Computed values

| Formula | Space group | Case | lab value | Method | Remark | Result |
|---|---|---|---|---|---|---|
| PbGeO₃ | C2/m, No. 12 | neutral interstitial neon, supercell size: 30 atoms | PbGeO3 (phase not stated): optical gap 3.94 eV (powder, nanostructure, flower-like microstructures of nanorods 100-300 nm wide, optical absorption edge) | HSE06 | - | computed widest gap near the Fermi level 2.259 eV; computed gap between filled and empty levels 2.259 eV |
| ZrTiGe2Si2 | C2 | - | - | LAK | - | density of states within about 0.4 eV of the Fermi level 0.321 states/eV per atom |
| CoPt₃Ge₂Si₂ | Pm, No. 6 | - | - | PBE | - | computed band gap 0.00 eV |
| PdCo | C2/m, No. 12 | - | - | PBEsol | - | lattice constant a 8.806 Å; lattice constant b 2.648 Å; lattice constant c 4.493 Å; density 10.78 g/cm³; mean distance to the nearest neighbour 2.503 Å; β of the conventional cell 103.4 ° |
| monoclinic MoTe₂ | - | two-dimensional crystal, 2-layer-thick film | MoTe2 (1T' (monoclinic), P21/m): work function 4.5 eV (film, UPS) | rev-vdW-DF2 | - | work function 4.48 eV |
| Ge₅Sn | I4̄m2, No. 119 | - | - | PBEsol | - | volume 24.8 Å³/atom |
| rutile (TiO₂) | - | (001) slab, 7.4-Å-thick slab | TiO2 (rutile, P42/mnm): mean surface energy 2.2 J/m² (anhydrous surface) | PBE | doubtful: it includes the strain energy of another functional's geometry | surface energy 1.56 J/m2 |
| Al₂TaTi₅C₄ | P3m1, No. 156 | zinc on the aluminum site (next to 6 Al, 3 Ta and 3 Ti), dopant: Zn, 25% | - | rev-vdW-DF2 | - | density of states within about 0.4 eV of the Fermi level 0.345 states/eV per atom |
| MoWTa₂Si₈ | Cmm2, No. 35 | (010) slab, 4.0-Å-thick slab | - | PBEsol | - | work function 4.46 eV |
| WTeO₆ | R3̄, No. 148 | (101̄0) slab, 4.4-Å-thick slab | - | PET-OMAD-S (machine-learned potential) | - | surface energy 0.55 J/m2 |
| IrSrP | P2₁3, No. 198 | - | - | LDA | - | density of states within about 0.4 eV of the Fermi level 0.238 states/eV per atom |
| BiSbSTe₂ | - | arsenic on the tellurium site (next to 3 Sb) in a sheet, dopant: As, 7.14% | - | PBE | doubtful: the k-mesh, or the interpolation on it, may be too coarse | work function 4.63 eV |
| MgEu | Pm-3m | - | - | PW91 | - | mean Fermi velocity 2.590 10⁵ m/s; largest spin moment on one atom 6.813 μB |
| SiGeN₂O | P2₁, No. 4 | (100) slab, 19.1-Å-thick slab | - | HSE06@PBE | - | computed smallest direct gap 4.875 eV |
| alpha-MgCl₂ | R3̄m, No. 166 | neutral vacant chlorine site, supercell size: 36 atoms | - | PBE+D3(BJ) | - | mean outward shift of the defect site's first shell of neighbours -0.050 Å; largest shift of a host atom 0.079 Å |
| orthorhombic MgGeN2 | Pna21 | (100) surface, 13.7 Å film | - | SevenNet-0 (machine-learned potential) | - | surface energy 1.57 J/m2 |
| Sb₂SeTe₂ | Cm, No. 8 | - | Sb2SeTe2 (R-3m): volume 30.32 Å³/atom (302 K, diffraction) | PBE | - | volume 32.8 Å³/atom |
| GaAlO3 | R3c | neutral O vacancy, 40-atom cell | - | PBEsol | - | mean outward shift of the defect site's first shell of neighbours -0.066 Å; largest shift of a host atom 0.491 Å |
| AlN | - | (110) thin film, about 11 Å thick, with boron in place of the outermost aluminum | - | rSCAN | - | electron affinity 5.06 eV |
| Pb₃BrCl₅ | - | two-dimensional crystal | - | HSE06 | - | computed band gap 3.98 eV |
| Au₂Ti | - | (001) thin film, about 13 Å thick, with mercury in place of the outermost gold | - | PBEsol | - | density of states within about 0.2 eV of the Fermi level 0.721 states/eV per atom; largest spin moment on one atom 0.465 μB |
| SiTe₂ | I4̄2d, No. 122 | (110) slab, 15.5-Å-thick slab | - | PBEsol | - | ionization energy 5.44 eV |
| β-TaNO | P2₁/c, No. 14 | (001) slab, 5.2-Å-thick slab | - | PBE0@PBE | - | electron affinity 3.74 eV |
| epsilon-TaN | P6̄2m, No. 189 | - | volume 11.34 Å³/atom (diffraction) | PBEsol | - | volume 11.2 Å³/atom |
| Ti₂Cl₃IBr₂ | Pm, No. 6 | - | - | optB88-vdW | - | energy of formation -1.78 eV/atom |
| AuPt₇ | Fm3̄m, No. 225 | neutral vacant platinum site (next to 12 Pt), supercell size: 32 atoms | - | r²SCAN | - | density of states within about 0.4 eV of the Fermi level 1.174 states/eV per atom |
| Cs2AgVO4 | Cmc21 | - | - | r2SCAN+rVV10 | - | hole mass (harmonic mean over directions) 4.361 m_e |
| La2LiAg3 | R-3m | - | - | PET-OMAD-S (machine-learned potential) | - | volume 22.0 Å³/atom |
| Fe3CoPdNi | Amm2 | - | - | PBEsol | - | volume 11.6 Å³/atom |
| 1T-TaS₂ | P3̄m1, No. 164 | two-dimensional crystal, 3-layer-thick film | - | PBE+D3(BJ) | - | cleavage energy 0.61 J/m2 |
| Al₂CuAgO₄ | P6̄m2, No. 187 | (112̄0) slab, 4.4-Å-thick slab | - | vdW-DF-cx | - | computed band gap 1.01 eV |
| TiSiGe | Fdd2, No. 43 | - | - | PET-OMat-S (machine-learned potential) | - | volume 15.2 Å³/atom |